Na3BiO4 in P2/c, No. 13 | r2SCAN+rVV10 | average volume per atom 12.8 Å³ per atom [expt.: volume = 13.08 Å³/atom (diffraction)]
cotunnite-type BaBrCl | DFT (r2SCAN) | net magnetization 0.00 μB per atom
HfO2 in C2/m | DFT (r2SCAN) | ρ 8.04 g/cm3 | energy above the convex hull of competing phases 82 meV atom⁻¹ | atomisation energy per atom 7.73 eV atom⁻¹ [expt.: HfO2 (monoclinic, P21/c): cohesive energy = 7.81 eV per atom (atomization enthalpy at 298 K, thermochemical cycle); HfO2 (phase not stated): density = 10.2 g/cm³]
Cs2Li2ZrPo4 in C2/m, No. 12 | hybrid DFT (HSE06) | theoretical minimum direct band gap 0.74 eV
CsZnSb in P6_3/mmc, No. 194 | hybrid DFT (HSE06) | theoretical minimum direct band gap 1.14 eV
Hg3TaS2 in R3m, No. 160 | optB86b-vdW | average volume per atom 23.3 Å³ per atom
KB2F7 in P1, No. 1 | r2SCAN, of the electrons alone, at long wavelengths | refractive index anisotropy (Δn) 0.014 | RI 1.335
RbAlO2 in Fd-3m, No. 227 | DFT (r2SCAN) | ρ 3.71 g/cm3
Pb3InTe4 in R-3m, No. 166 | r2SCAN+rVV10 | average volume per atom 32.9 Å³ per atom
Sc2WC2N in P63/mmc | DFT (r2SCAN) | heat of formation -1.02 eV atom⁻¹
NbSeCl in R3m | r2SCAN, static, by perturbation theory | powder-averaged static SHG coefficient 81.80 pm/V | largest zero-frequency second-harmonic coefficient d for co-polarized fields 126.62 pm/V
LiVN2 in I-42d, No. 122 | r2SCAN+rVV10 | ρ 3.21 g/cm3 | atomisation energy per atom 5.06 eV atom⁻¹
LiSc(SO4)2 in R3, No. 146 | r2SCAN+rVV10 | net magnetization 0.00 μB per atom
RhPdCuGa in F-43m, No. 216 | DFT (PBEsol) | minimum eigenvalue of the electron-phonon resistivity tensor ρe-ph at 300 K 3.53 μΩ·cm | resistivity anisotropy ρ_max/ρ_min 1.00 | phonon contribution to the electrical resistivity at 77 K (Ziman formula) 0.56 μΩ·cm | phonon-limited temperature coefficient of resistivity α (300 K) 0.36 % per K | Drude relaxation time at 300 K 51.8 fs | plasma frequency (PBEsol) 5.17 eV
NaSr2ReO6 in I4/m | hybrid DFT (HSE06) | theoretical minimum direct band gap 3.54 eV
Y3BiO6 in Ia-3 | DFT (r2SCAN) | heat of formation -3.19 eV atom⁻¹